NbVC2 in P-6m2 was studied in optB88-vdW, where its near-Fermi-level density of states (DOS, window half-width ≈ 0.2 eV) equals 0.610 states/eV per atom and its avg. Fermi velocity v_F equals 4.171 10⁵ m/s. cubic YCu intermetallic in Pm-3m was studied in LDA (VWN), where its near-Fermi-level density of states (DOS, window half-width ≈ 0.2 eV) equals 0.571 states/eV per atom, its avg. Fermi velocity v_F equals 5.947 10⁵ m/s, its free-carrier plasma energy averaged over all directions equals 5.220 eV and its orientationally averaged ρλ figure of merit equals 11.16 10⁻¹⁶ Ω m². Al in Fm-3m was studied in GGA-PBE, where its near-Fermi-level density of states (DOS, window half-width ≈ 0.2 eV) equals 0.380 states/eV per atom and its avg. Fermi velocity v_F equals 15.13 10⁵ m/s. cubic V3Si (at p = 3 GPa) was studied in r²SCAN, where its near-Fermi-level density of states (DOS, window half-width ≈ 0.2 eV) equals 1.406 states/eV per atom. Within rVV10, tetragonal ZrCu intermetallic in P4/nmm is found to have a near-Fermi-level density of states (DOS, window half-width ≈ 0.2 eV) of 0.614 states/eV per atom and an avg. Fermi velocity v_F of 4.734 10⁵ m/s. Within RPBE, Cu (+2.25% biaxial strain parallel to (001), zero out-of-plane strain) is found to have a near-Fermi-level density of states (DOS, window half-width ≈ 0.2 eV) of 0.307 states/eV per atom, an avg. Fermi velocity v_F of 11.06 10⁵ m/s, a free-carrier plasma energy averaged over all directions of 8.797 eV, an intraband plasma frequency ω_p (E ∥ ab) of 8.806 eV, a ħω_p,c of 8.781 eV and an orientationally averaged ρλ figure of merit of 7.132 10⁻¹⁶ Ω m². Experiment gives unstrained Cu (Fm-3m) a plasma energy of 8.8 eV (Drude fit to optical data) and a plasma energy of 8.88 eV (Drude fit to measured dielectric function). cubic RuWMo2 intermetallic in Fm-3m (at the lattice parameters of NbWMo2) was studied in WC, where its near-Fermi-level density of states (DOS, window half-width ≈ 0.2 eV) equals 1.327 states/eV per atom and its avg. Fermi velocity v_F equals 3.477 10⁵ m/s. orthorhombic TiPt2 intermetallic in Cmmm (at the lattice parameters of TiAl2) was studied in SCAN, where its near-Fermi-level density of states (DOS, window half-width ≈ 0.2 eV) equals 0.571 states/eV per atom, its near-E_F spin polarization equals 40.22 % and its maximum atom-resolved spin moment equals 0.486 Bohr magnetons. Ta in Im-3m (+1% biaxial strain in the (001) plane) was studied in GGA-PBEsol, where its near-Fermi-level density of states (DOS, window half-width ≈ 0.2 eV) equals 1.322 states/eV per atom, its avg. Fermi velocity v_F equals 6.039 10⁵ m/s, its free-carrier plasma energy averaged over all directions equals 8.998 eV, its intraband plasma frequency ω_p (E ∥ ab) equals 8.911 eV, its ħω_p,c equals 9.170 eV and its orientationally averaged ρλ figure of merit equals 4.164 10⁻¹⁶ Ω m². When unstrained Ta (Im-3m) is measured, the plasma energy is 7.2 eV (295 K, Drude fit) and the plasma energy is 6.2 eV. Within GGA-PBEsol, hexagonal ScC2 (scandium carbide) in P6/mmm (at the lattice parameters of ScB2) is found to have a near-Fermi-level density of states (DOS, window half-width ≈ 0.2 eV) of 0.515 states/eV per atom, an avg. Fermi velocity v_F of 5.775 10⁵ m/s, a free-carrier plasma energy averaged over all directions of 7.640 eV, an intraband plasma frequency ω_p (E ∥ ab) of 8.436 eV, a ħω_p,c of 5.725 eV and an orientationally averaged ρλ figure of merit of 5.723 10⁻¹⁶ Ω m². trigonal HfMoN (hafnium molybdenum nitride) in P3m1 was studied in GGA-PBE, where its near-Fermi-level density of states (DOS, window half-width ≈ 0.2 eV) equals 0.309 states/eV per atom and its avg. Fermi velocity v_F equals 5.718 10⁵ m/s. tetragonal NbSiAs in P4/nmm (at p = 6 GPa) was studied in DFT-LDA, where its near-Fermi-level density of states (DOS, window half-width ≈ 0.2 eV) equals 0.188 states/eV per atom. Ti3Sb in Pm-3n was studied in PW91, where its near-Fermi-level density of states (DOS, window half-width ≈ 0.2 eV) equals 1.624 states/eV per atom. Within r²SCAN, TaGeSi in I4mm is found to have a near-Fermi-level density of states (DOS, window half-width ≈ 0.2 eV) of 0.258 states/eV per atom and an avg. Fermi velocity v_F of 8.292 10⁵ m/s. CdSnS2 in P-4m2 (on the lattice of CdZnS2) was studied in GGA-PBEsol (remark: doubtful), where its near-Fermi-level density of states (DOS, window half-width ≈ 0.2 eV) equals 0.302 states/eV per atom. Within GGA-PBEsol, ZrTi2HfN4 in P4mm is found to have a near-Fermi-level density of states (DOS, window half-width ≈ 0.2 eV) of 0.379 states/eV per atom, a Voigt–Reuss–Hill shear modulus of 170.9 GPa, a polycrystalline Young's modulus (Hill) of 423.9 GPa, a C11 of 499.0 GPa, a C12 of 220.1 GPa and a C13 of 110.5 GPa.